[r2SCAN] ScRh₂In in Fm3̄m: atomic volume = 16.3 A^3/atom
[r2SCAN] wolframite-type MgWO₄: atomic volume = 10.9 A^3/atom; vs measured: volume 10.98 Å³/atom (diffraction)